Computed values

Formula  Symmetry  System  Method  Remark  Theoretical VBM–CBM gap [eV]  measured
Ni₂BrCl₃  P1  -  rVV10  doubtful: it relaxed to a cell whose proportions differ from the given one's by over 8%  0.00  -
TlK₂Br₃ (001)  Immm  7.0 Å film  WC  -  3.27  -
YScPd  Pnma  (001) surface, 8.3 Å film  HSE06  -  0.00  -
Hf₃Ge₂ (101)  P4/mbm  9.7 Å film  HSE06  -  0.00  bulk Hf3Ge2 (P4/mbm): band gap 0 eV (metallic, no gap)
LaCoAl  Pbcm  -  HSE06  -  0.00  -
V₂Se₃SN₆Cl₄  P1  -  r2SCAN+D3(BJ)  -  0.80  -
ZnRbP (11-20)  P6₃/mmc  8.1 Å film  HISS  -  2.19  -
Cu₂AgAu₂Pd₂  C2/m  -  HSEsol  -  0.00  -
PtZr₂Si₂Ge (100)  Pmn2₁  8.1 Å film  HSEsol  -  0.00  -
Ni₂HoGe₂  I4/mmm  -  HSEsol  not the ground state  0.00  -
Ni₂PdFe₂Mn (110)  P4/mmm  5.5 Å film  HSE06  -  0.00  -
BaSrSi  F-43m  -  TPSSh  -  0.52  -
Pt4AuCu  P4/mmm  -  vdW-DF3-opt1  -  0.00  -
TiSnS3Se  Pm  -  GLLB-SC  -  0.88  -
Sn₂TiS₆  P-31m  nanosheet, 2 layers  r2SCAN+D3(BJ)  -  0.85  -
Rh₄Sc₄Y₅ (110)  I4/m  8.3 Å film  HISS  -  0.00  -
AgCaF₄ (101)  I4₁/a  9.9 Å film  HSE06  doubtful: the cells may differ in a second way, such as a distortion that only some of them made, so their differences needn't come from the stated change  0.00  -
Ga6PAs2Sb3  Cm  -  HSE06  -  0.72  -
HfZrN2O  I4mm  (100) surface, 6.0 Å film  HSE06  -  3.50  -
ScRbTe₂ (11-20)  R-3m  10.6 Å film  TASK  -  1.72  -
GaIn₂Sb₃  P-4m2  -  HISS+SOC  -  0.26  -
TaV2Ni  Ama2  -  HSE12s  -  0.00  -
CaPdAgSi2  -  (100) film, about 10 Å thick  HSE06  -  0.00  -
AlGa₂Sr  Pnma  -  HSE06  -  0.00  -
SrPdP  P213  -  HSE06  -  0.00  -
CsMo3Te3  P63/m  (10-10) surface, 8.7 Å film  rev-vdW-DF2  -  0.00  -
PbCuY (10-10)  P6₃mc  11.8 Å film  HSE03  -  0.00  -
CdAs₂ (100)  P4₁2₁2  8.4 Å film  r²SCAN  -  0.23  bulk CdAs2 (I4122): band gap 0.99 eV (300 K, optical absorption)
CrAg₂Br₆  R-3  nanosheet, 1 layer  HSEsol  -  0.00  -
Al₅Cu₃ (100)  C2/m  13.9 Å film  r²SCAN  -  0.00  -
Mn₃N  P-6m2  -  PBEsol+DMFT  -  0.00  -
ScNaCs₂H₆  -  slab model of the (110) surface, about 9 Å thick, with I for the outermost H  HSEsol  -  0.00  -